DFT results

## HgCdZnSe2Te in #8
HSE06 results
formation energy: -0.58 eV per atom

## α-Ga2O3 in R-3c
BLYP results
remark: doubtful: it includes the strain energy of another functional's geometry
formation energy: -1.69 eV per atom
measured: Ga2O3 (C2/m): formation enthalpy -1080 kJ/mol

## Ca2CdSeO6 in R-3
r2SCAN+D3(BJ)-ATM results
formation energy: -1.96 eV per atom

## ordered Zr0.5Ti0.5Si in #11
r2SCAN results
formation energy: -0.86 eV per atom

## stannite-type CdCu2SiTe4
PET-OMAD-S+D3(BJ) (machine-learned potential) results
formation energy: -0.03 eV per atom

## AlCuBaSi2 in #119
r2SCAN+SOC results
formation energy: -0.32 eV per atom

## Mo3Zr3C4 in #5
HSE06 results
formation energy: -0.42 eV per atom

## PtZn2SrGe in #107
SG4 results
formation energy: -0.53 eV per atom

## NaN3 in I4/mcm
vdW-DF-cx results
formation energy: -0.29 eV per atom
measured: NaN3 (R-3m): formation enthalpy 22 kJ/mol, or 0.057 eV/atom (298 K)

## W6AlGa2C3 in Cm
HSE06 results
formation energy: 0.09 eV per atom

## ScGeS in #129
PET-MAD-S 1.6 (machine-learned potential) results
formation energy: -1.38 eV per atom

## Hg2Mg2S3Se in #156
PET-OMat-S (machine-learned potential) results
formation energy: -0.75 eV per atom

## Pb5SnS5Te in P3m1
r2SCAN results
formation energy: -0.55 eV per atom

## AlGa2B2P5 in #8
r2SCAN+D3(BJ) results
formation energy: -0.37 eV per atom

## Ag2B2SSe3 in #5
PET-OMat-S (machine-learned potential) results
formation energy: -0.11 eV per atom

## Ti4S3O3 in #5
PBEsol results
formation energy: -2.09 eV per atom

## Cr3VZr4Ge4 in #12
SevenNet-0 (machine-learned potential) results
formation energy: -0.59 eV per atom

## GaLuSe2 in #166
HSE06 results
formation energy: -1.37 eV per atom

## MoW2NbB4 in #38
r2SCAN+D3(BJ) results
formation energy: -0.57 eV per atom

## V4ZnAlC2 in P-6m2
OFR2 results
remark: doubtful: it includes the strain energy of another functional's geometry
formation energy: -0.52 eV per atom

## SnCdCu2S2Te2 in #5
r2SCAN results
formation energy: -0.38 eV per atom

## Pt2Si in P-62m
AM05 results
formation energy: -0.69 eV per atom
measured: Pt2Si (I4/mmm): formation enthalpy -213 kJ/mol (298 K)

## Hg3La2Ba in #123
LDA results
formation energy: -0.59 eV per atom

## In2STe2 in I41md
MS-PBEl results
formation energy: -0.36 eV per atom

## HfZr3Cu2 in P4mm
PET-OMat-S (machine-learned potential) results
formation energy: -0.14 eV per atom

## titanium diselenide (TiSe2) in #227
PET-OMAD-S (machine-learned potential) results
formation energy: -1.12 eV per atom

## β-diniobium nitride in #162
LDA results
formation energy: -1.36 eV per atom
measured: formation enthalpy -255.6 kJ/mol (298.15 K, combustion bomb calorimetry)

## Al3Ir2Y in #191
LAK results
formation energy: -0.96 eV per atom

## InLuKCsCl6 in #146
r2SCAN results
formation energy: -2.16 eV per atom

## Cu3AgPt2 in #123
PBEsol results
formation energy: -0.07 eV per atom

## Ti3HfSi2C6 in #156
LDA results
formation energy: -0.08 eV per atom

## RhKS2 in #166
PET-OMat-S (machine-learned potential) results
formation energy: -0.49 eV per atom